Computed values

YTeF in No. 186
functional: PBEsol
remark: without LO-TO splitting
highest phonon wavenumber at q = 0 (without LO–TO splitting): 284 cm⁻¹

SnSi5C6 in P3m1
functional: PET-OMat-S (machine-learned potential)
remark: without LO-TO splitting
highest phonon wavenumber at q = 0 (without LO–TO splitting): 919 cm⁻¹

LiC2HO2 in No. 2, +1.5% uniaxial strain along [100]
functional: r²SCAN
remark: without LO-TO splitting
highest phonon wavenumber at q = 0 (without LO–TO splitting): 3179 cm⁻¹

molybdenum monophosphide in No. 194
functional: PET-OMat-S (machine-learned potential)
remark: without LO-TO splitting
highest phonon wavenumber at q = 0 (without LO–TO splitting): 450 cm⁻¹
experimental value: MoP (P-6m2): highest zone-centre phonon 409 cm⁻¹ (single crystal, Raman at room temperature)